First-principles data

formula; space group; case; experiment; functional; remark; result
La₃P₂Se; Immm; cell parameters taken from La₃P₂S; -; DFT-PBEsol; without LO-TO splitting; highest-frequency Γ mode without LO–TO splitting 265 cm⁻¹
FeRhCoSi; F4̄3m; ε_[001] = +1%, uniaxial; -; DFT-r2SCAN; -; lowest zone-center optical phonon frequency (negative if imaginary) 206.9 cm⁻¹
TaIrCu₂; I4/mmm; -; -; DFT-PBEsol; -; "D(E) averaged from about 0.2 eV below to about 0.2 eV above EF 0.505 states/eV per atom; ⟨vF⟩ 4.577 10⁵ m/s; arithmetic mean of the Voigt and Reuss shear moduli 83.56 GPa; Young's modulus E in the Hill approximation 224.4 GPa; elastic modulus C11 336.6 GPa; elastic modulus C12 247.5 GPa"
MoAgZn₂; P4/mmm; -; -; PBEsol+DMFT; -; "largest persistent d-electron local moment in the paramagnet 0.119 Bohr magnetons; highest instantaneous on-site magnetic moment of the d electrons 1.733 Bohr magnetons; quasiparticle mass enhancement factor m*/mb 1.091"
CaIr₂B₂; Fddd; -; a = 5.877, b = 9.257, c = 10.727 Å (diffraction, on the paper's own axes); DFT-r2SCAN; -; "density ρ 10.12 g/cm^3; average nearest-neighbor distance 2.252 Å; cell length a 5.946 Å; b 9.244 Å; unit-cell edge length c 10.66 Å; mean Ca-site bond distance (CN = 24) 3.353 Å"
ordered Cs₁.₅Rb₀.₅Se; P4̄m2; -; -; DFT (LDA); -; "directionally averaged hole effective mass (harmonic mean) 1.945 m_0; arithmetic mean of the Voigt and Reuss shear moduli 4.30 GPa; Young's modulus E in the Hill approximation 11.93 GPa; elastic modulus C11 23.90 GPa; elastic modulus C12 16.63 GPa"
CaRh₃GaGe; P6̄m2; -; -; DFT-HSE06; -; D(E) averaged from about 0.4 eV below to about 0.4 eV above EF 0.332 states/eV per atom
CsC₂O₂; C2/m; ε_[010] = +1.2%, uniaxial; -; DFT-HSE06; -; calculated direct gap Eg,dir 4.340 eV
Sc₆CuP₂; P6̄2m; -; -; r2SCAN+D3(BJ)-ATM; -; magnetic moment 0.6 Bohr magnetons per atom
Sn₂PtSSe₅; P3m1; 4 GPa; -; DFT-HSE06; -; calculated direct gap Eg,dir 1.565 eV
ordered Cs₁.₅K₀.₅AuAs₀.₅P₀.₅; Pm; biaxial ε∥ = -1%, (001) plane; -; DFT-PBEsol; doubtful; static k value 14
zinc-blende aluminum nitride; -; -; band gap = 5.34 eV (zinc blende, indirect); GW (G0W0 from HSE06); -; calculated band gap 5.4 eV
HfPt₂Zn; P4/mmm; -; -; DFT-PBEsol; doubtful; ⟨vF⟩ 4.431 10⁵ m/s
Cu₃Mn; R3̄m; -; -; optB86b-vdW; "not the ground state; doubtful: it includes the strain energy of another functional's geometry"; formation energy from the elements 0.2 eV atom⁻¹
CaMgZn₂Ga; I4̄m2; -; -; DFT-PBEsol; -; D(E) averaged from about 0.2 eV below to about 0.2 eV above EF 0.475 states/eV per atom
HfW₄VN₆; P3m1; -; -; DFT-PBEsol; "not the ground state; doubtful"; bulk modulus B0 358 GPa
KO₂Cl; Cmcm; -; -; DFT-HSE06; -; calculated direct gap Eg,dir 4.775 eV
MgIn₂Se₄ (magnesium indium selenide); I422; -; -; DFT-PBEsol; -; formation energy from the elements -0.5 eV atom⁻¹
In2NP; Pmn21; -; -; DFT-r2SCAN; -; lowest zone-center optical phonon frequency (negative if imaginary) 50.41 cm⁻¹
ordered VGe₀.₂₅Sn₀.₇₅; P4̄3m; -; -; DFT-HSE06; not the ground state; magnetic moment 1.6 Bohr magnetons per atom
ordered ZnS₀.₅Te₀.₅; P3m1; -; ZnS0.5Te0.5 (alloy): band gap = 2.36 eV; GW (G0W0 from HSE06); -; calculated band gap 1.7 eV
LaTi₂Si₂C; P4/mmm; -; -; DFT (LDA); -; D(E) averaged from about 0.2 eV below to about 0.2 eV above EF 0.436 states/eV per atom
LaSiAl3; I4mm; on the lattice of LaGaAl3; -; r2SCAN+SOC; -; calculated band gap 0.0 eV
Hf₂Zr₂VMoNi₂; I4mm; -; -; DFT (LDA); doubtful: it includes the strain energy of another functional's geometry; formation energy from the elements -0.2 eV atom⁻¹